{"compound": "Ti3SbGa2N2", "space_group": "P3m1", "method": "r2SCAN+SOC", "volume [Å³/atom]": 15.6}
{"compound": "SiGe4C", "space_group": "P3m1", "method": "HSE06 hybrid DFT", "volume [Å³/atom]": 18.7}
{"compound": "MgAs4O8", "space_group": "P-1", "method": "r2SCAN meta-GGA", "remark": "doubtful: two programs disagree under PBEsol", "volume [Å³/atom]": 14.5}
{"compound": "Ca3Bi2", "space_group": "P-3m1", "method": "r2SCAN meta-GGA", "remark": "doubtful: it relaxed to a cell whose proportions differ from the given one's by over 8%", "volume [Å³/atom]": 35.7}
{"compound": "ZrWMo2Si8", "space_group": "P4/mmm", "method": "r2SCAN+SOC", "volume [Å³/atom]": 14.1}
{"compound": "CaAg4Sb2", "space_group": "R-3m", "method": "mBEEF", "volume [Å³/atom]": 22.5}
{"compound": "Au", "space_group": "Fm-3m", "method": "r2SCAN meta-GGA", "volume [Å³/atom]": 17.5, "measured": "volume 16.88 Å³/atom (293 K, diffraction)"}
{"compound": "Ag6AsPS8", "space_group": "Pm", "system": "uniaxial strain ε = -0.8% along [100]", "method": "CHGNet 0.3.0 (machine-learned potential)", "volume [Å³/atom]": 23.0}
{"compound": "CaBi2ZrO6", "space_group": "R3", "system": "at 6 GPa", "method": "GGA-PBEsol", "volume [Å³/atom]": 13.9}
{"compound": "MgVO2", "space_group": "C2/m", "system": "uniaxial strain ε = +1% along [100]", "method": "HSE06 hybrid DFT", "volume [Å³/atom]": 9.6}
{"compound": "ScHf4", "space_group": "I4/m", "method": "TM", "volume [Å³/atom]": 22.1}
{"compound": "ZnAl2O4", "space_group": "Cmcm", "method": "r2SCAN+D3(BJ)-ATM", "volume [Å³/atom]": 8.6, "measured": "ZnAl2O4 (Fd-3m): volume 9.46 Å³/atom (diffraction)"}
{"compound": "HgO2", "space_group": "Pa-3", "system": "5 GPa", "method": "BEEF-vdW", "volume [Å³/atom]": 14.1, "measured": "HgO2 (Pbca) at ambient pressure: volume 14.62 Å³/atom (diffraction)"}
{"compound": "Ti2NiAu", "space_group": "P4mm", "method": "DFT-LDA", "volume [Å³/atom]": 14.3}
{"compound": "Ca2Cu4Te3Se", "space_group": "Cm", "system": "6 GPa", "method": "r2SCAN meta-GGA", "volume [Å³/atom]": 20.8}
{"compound": "BeZnGe2N4", "space_group": "I-4", "system": "3 GPa", "method": "PET-OMat-S (machine-learned potential)", "volume [Å³/atom]": 10.4}